crystal & space group & case & theory & remark & result & measured \\
\hline
rhombohedral ScInGaAlS$_{6}$ & R3 & magnesium incorporated on the gallium sublattice ($\mathrm{Mg_{Ga}}$), 1 out of 4 & HSE06 & - & calculated widest DOS gap near the Fermi level E$_{F}$ 1.978 eV; calculated gap between the highest occupied and lowest unoccupied levels 0.226 eV; net spin magnetisation per cell 1 μB; largest local spin magnetic moment μ$_{spin}$ 0.051 μB & - \\
MgSb2O6 & P42/mnm & neutral Mg vacancy, 36-atom cell & PW91 & doubtful: the moment doesn't fit the electron count, so bands are partly filled on this k-mesh & calculated widest DOS gap near the Fermi level E$_{F}$ 1.279 eV; calculated gap between the highest occupied and lowest unoccupied levels 0.000 eV & undoped MgSb2O6 (P42/mnm): band gap 4.05 eV (powder, UV-vis diffuse reflectance) \\
Si2C3 & I-4m2 & - & r²SCAN & - & calculated widest DOS gap near the Fermi level E$_{F}$ 1.520 eV; calculated gap between the highest occupied and lowest unoccupied levels 1.520 eV & - \\
γ-GaSe & - & neutral selenium vacancy defect ($\mathrm{v_{Se}}$) (site 1 of 2), periodic cell with 28 atoms & PBE0@PBE & - & calculated widest DOS gap near the Fermi level E$_{F}$ 1.671 eV; calculated gap between the highest occupied and lowest unoccupied levels 1.671 eV & undoped GaSe (R3m): band gap 2.01 eV (295 K, photoluminescence peak) \\
rhombohedral HfNCl & R$\bar{3}$m & biaxially strained by +1.6% in the ordered crystal's own (0001) plane & optB86b-vdW & - & calculated widest DOS gap near the Fermi level E$_{F}$ 2.179 eV; calculated gap between the highest occupied and lowest unoccupied levels 2.179 eV & unstrained HfNCl (β, R-3m): band gap 3.5 eV (indirect, approximate) \\
In4GaP4As & Cm & neutral As-on-P antisite (site 1 of 4), 30-atom cell & PBE0 & - & calculated widest DOS gap near the Fermi level E$_{F}$ 1.359 eV; calculated gap between the highest occupied and lowest unoccupied levels 1.359 eV & - \\
Hg3Zn3SeTe5 & P3m1 & - & HSE03 & - & calculated widest DOS gap near the Fermi level E$_{F}$ 0.411 eV; calculated gap between the highest occupied and lowest unoccupied levels 0.411 eV & - \\
alpha-Si$_{3}$N$_{4}$ & - & - & SCAN & - & calculated widest DOS gap near the Fermi level E$_{F}$ 5.283 eV; calculated gap between the highest occupied and lowest unoccupied levels 5.283 eV & optical gap 5.6 eV (powder, diffuse reflectance edge) \\